crystal, symmetry, system, functional, remark, result, experimental value
NaY2NbO6, R3, -, r2SCANh, -, volume 13.3 Å³/atom, -
SrSiF₆, R3̄m, -, hybrid DFT (HSE06), -, computed least direct gap 9.93 eV; density 4.00 g/cm³; energy above competing phases 9 meV/atom, -
NaNi₄O₄F, I4/mmm, -, r2SCAN+rVV10, -, volume 9.3 Å³/atom, -
(H₃O)Br·H₂O, P1̄, -, r2SCAN+rVV10, -, density 2.28 g/cm³; energy above competing phases 8 meV/atom; cohesive energy 3.28 eV/atom, "HBr(H2O)2 (solid, P21/c): density 2.11 g/cm³ (258 K)"
CsBiO₃, P3̄1c, -, hybrid DFT (HSE06), -, computed least direct gap 2.46 eV, -
Ba₂FeIF₆, P4/mmm, -, DFT (r2SCAN), -, magnetisation μ0M in r2SCAN 0.00 T, -
Si(OH)₄, I4₁/a, -, r2SCAN+rVV10, -, net magnetic moment 0.00 μB/atom, -
Li₃SiBO₅, P2₁, -, DFT (r2SCAN), -, volume 8.5 Å³/atom, -
FeNi2Pd, I4/mmm, -, DFT (r2SCAN), -, volume 12.1 Å³/atom, -
GaH₂(BH₄), P2₁, -, r2SCAN+D4, -, formation energy 0.03 eV/atom, -
CsTlO₂, P6₃/mmc, -, HSE06+D3, -, computed least direct gap 2.49 eV; density 8.83 g/cm³; energy above competing phases -10 meV/atom, -
Cs₃BO₃, P6₃/m, -, DFT-PBE, -, volume 28.3 Å³/atom, -
CaPd3Al2, Imma, no spin, DFT (r2SCAN), -, volume 17.7 Å³/atom, -
TlMnCl3, R-3c, -, r2SCAN+U, -, net magnetic moment 0.00 μB/atom, -
BiMgO₂Br, P2₁/m, -, hybrid DFT (HSE06), -, computed least direct gap 4.77 eV, -
La3Pd3Bi2Sb, Cmc21, no spin, DFT (r2SCAN), -, computed band gap 0.00 eV, -
SrHfO3, Pnma, -, DFT (r2SCAN), -, density 7.64 g/cm³; energy above competing phases -49 meV/atom; cohesive energy 6.99 eV/atom, density 7.6 g/cm³ (orthorhombic perovskite)
CuMnWTe₄, P4̄2c, -, a study of an altermagnet's splitting in HSE06 (with r2SCAN's k-mesh correction), -, mean altermagnetic splitting in HSE06 0.117 eV, -
orthorhombic YAlO₃, -, -, hybrid DFT (HSE06), -, formation energy -3.47 eV/atom, "formation enthalpy -1813.4 kJ/mol (perovskite, 298 K)"
ThMnSb₂, P4/nmm, -, DFT (r2SCAN), -, density 8.72 g/cm³; cohesive energy 4.23 eV/atom; states at Fermi level 0.833 per eV per atom, -
Sr2CoO3Cl, Pmmn, -, r2SCAN+rVV10, -, largest atomic moment 2.68 μB; magnetisation 0.00 T, "Sr2CoO3Cl (P4/nmm): ordered moment 2.82 μB (for Co, at 3 K, by neutron diffraction, on a powder)"
Tl3TaS4, I-43m, -, optB86b-vdW, -, formation energy -0.71 eV/atom, -
AcTeF, P-6m2, -, r2SCAN+rVV10, -, net magnetic moment 0.00 μB/atom, -
ScZn₃P₃, R3m, -, r2SCAN+rVV10, -, net magnetic moment 0.00 μB/atom, -
EuB2O2F4, C2, -, DFT (r2SCAN), the magnetic order is undecided, net magnetic moment 0.78 μB/atom, -
Mg₂Ir₅SiB₂, P4/mbm, -, DFT-PBE, -, volume 12.9 Å³/atom, volume 12.56 Å³/atom (diffraction)
LiRe₂O₆, P4₂/mnm, -, DFT (r2SCAN), -, density 8.68 g/cm³; cohesive energy 5.53 eV/atom; states at Fermi level 0.358 per eV per atom, -
NiPt₅Cu₄, P4₂, -, DFT-PBE, -, density 15.39 g/cm³; energy above competing phases 58 meV/atom; cohesive energy 4.74 eV/atom; states at Fermi level 1.02 per eV per atom, -
LaMnSiF, P4/nmm, -, r2SCAN+rVV10, -, computed band gap 0.00 eV, -
tetragonal Ruddlesden-Popper Sr₃Hf₂O₇, -, -, r2SCANh, -, net magnetic moment 0.00 μB/atom, -
Cs₃NiO₂(O₂)₂, C2, -, r2SCAN+U, -, volume 24.9 Å³/atom, -
Na₂MgSiS₄, Pc, -, r2SCAN+rVV10, -, formation energy -1.28 eV/atom, -